According to r²SCAN, ScNbO4 in #36 has a total (electronic + ionic) dielectric constant of 25.
At the GGA-PBEsol level, Cu2IrMg in P4/mmm shows a DOS near E_F (about ±0.2 eV) of 0.537 states/eV per atom, an average Fermi velocity of 5.013 10⁵ m/s, a Hill shear modulus of 65.11 GPa, an E_Hill of 172.5 GPa, a C11 of 214.9 GPa and a C12 of 122.8 GPa.
According to r²SCAN, SnSb4Se7 in #164 (remark: doubtful: it includes the strain energy of another functional's geometry) has a formation energy from the elements of -0.3 eV/atom.
At the PET-OMAD-S (machine-learned potential) level, PtRuCuAl3 in #25 shows an incompressibility of 140 GPa.
At the r²SCAN level, SnSi2Ge3 in I-4m2 (-1% uniaxial strain along [001]) shows a mean atomic volume of 23 A^3/atom.
At the HSE12s level, CGeSi4 in P3m1 shows a theoretical band-gap energy of 0.0 eV.
At the GGA-PBEsol level, TaNbAs4 in #8 ([001] axis strained uniaxially by +3%) shows a strain energy of 11.79 meV/atom and a uniaxial stress σ (positive in tension) of 7.004 GPa.
According to B3LYP, TlNaCdO2 in #12 (remark: without LO-TO splitting) has a highest Γ-point phonon frequency of 489 1/cm.
According to AM05, TaCu5Al4 in P4/mmm has a theoretical band-gap energy of 0.0 eV.
According to SOGGA11, CaTaIr in #129 (at the lattice parameters of CaHfIr) has a DOS near E_F (about ±0.2 eV) of 0.658 states/eV per atom.
At the SOGGA level, Li2MgZnSb2 in #115 shows a mean atomic volume of 22 A^3/atom.
At the rigid-ion Morse (force field) level, rock-salt BaO in #225 (2 GPa) shows a mean atomic volume of 20 A^3/atom.
At the HSE level, Ti2N2O in #12 shows a mass density of 4.304 g/cm3, a nearest-neighbor distance averaged over all atoms of 1.930 Å, a cell parameter a of 9.610 Å, a b of 3.983 Å, a c lattice constant of 6.153 Å and a conventional unit-cell parameter β of 113.7 °.
According to evGW@r2SCAN, Rb2Na2HgAs2 in #166 (at the lattice parameters of K2Na2HgAs2) has a theoretical band-gap energy of 2.0 eV.
According to r2SCAN+rVV10, CsKLiBi in R3m (remark: doubtful) has a harmonic average of the effective mass of holes over crystal directions of 0.672 m_0.
At the PET-MAD-S 1.6 (machine-learned potential) level, CaAlF6 in #225 ([111] axis strained uniaxially by -0.75%) shows a strain energy of 0.057 meV/atom and a uniaxial stress σ (positive in tension) of -0.158 GPa.
At the r²SCAN level, RbSbTe2 in #160 shows a mean atomic volume of 38 A^3/atom.
According to optPBE-vdW, ZrNb2ReS8 in #156 (remark: doubtful) has a mean atomic volume of 21 A^3/atom.
According to GGA-PBEsol, Sr2ZrTiN4 in P4mm (remark: doubtful: two programs disagree under PBEsol) has a total (electronic + ionic) dielectric constant of 27.
At the DD-RSH-CAM level, wolframite-type GaTaO4 in P2/c (+0.5% uniaxial strain along [100]) shows a theoretical band-gap energy of 6.4 eV. In experiments on unstrained GaTaO4 (P2/c), the band gap is 4.61 eV (powder, diffuse reflectance).
According to PET-MAD-S 1.6 (machine-learned potential), Pd3Cu2Ge in #65 has a min. optical phonon freq. at Γ (imag. as negative) of 88.30 1/cm.
At the HSE level, CaAg2Sn in Fm-3m shows a DOS near E_F (about ±0.2 eV) of 0.165 states/eV per atom.
At the r²SCAN level, Cu2CdSnS2Te2 in Fmm2 shows a cell parameter a of 8.353 Å, a b of 8.376 Å, a c lattice constant of 11.65 Å, a mass density of 5.522 g/cm3, a nearest-neighbor distance averaged over all atoms of 2.451 Å and a minimum distance from Sn to its nearest neighbors of 2.495 Å.
According to GGA-PBEsol, BaHgGa2Al in #119 has a formation energy from the elements of -0.4 eV/atom.
At the BLYP level, Na3TaO4 in #12 shows a mean atomic volume of 13 A^3/atom.
According to HSE, Ba2GdSbO6 double perovskite has a maximum site-projected spin moment of 6.848 Bohr magnetons.
According to GGA-PBEsol, Pb2CdSSe2 in #44 has a mean atomic volume of 25 A^3/atom.
At the HSE level, InGa3P2As2 in P3m1 (at 4 GPa) shows a theoretical direct band gap of 1.532 eV.
According to evGW0@r2SCAN, PdTeO3 in P21/m (+1% biaxial strain in the (001) plane) has a theoretical band-gap energy of 2.1 eV.
According to GGA-PBEsol, Sc4TiO8 in #12 has a harmonic average of the effective mass of holes over crystal directions of 1.621 m_0.
At the r²SCAN level, InAlB2P4 in Pm shows a formation energy from the elements of -0.1 eV/atom.
At the r²SCAN level, VPd3 in #221 shows a cell parameter a of 3.875 Å, a mass density of 10.57 g/cm3 and a nearest-neighbor distance averaged over all atoms of 2.740 Å.